According to DFT-r2SCAN, AlCoMnTa in F-43m, #216 has a computed lowest direct band-gap energy E_dir of 0.530 eV. At the HSE12 level, Al3GaN4 in C2/m, #12 (under biaxial strain of -2% in the (001) plane) shows a computed band gap of 5.04 eV. Measurements on Al0.75Ga0.25N (alloy, wurtzite, P63mc) find a band gap of 5.25 eV (film, 300 K, deep-UV photoluminescence). According to DFT-PBEsol, CdMgSb4Si2 in I-4, #82 has an average electron effective mass of 0.06 m_e. At the LAK level, bcc Ta (uniaxial [001] strain of +2%) shows a computed band gap of 0.00 eV. As measured, unstrained Ta (Im-3m) has a band gap of 0 eV (a metal, no gap).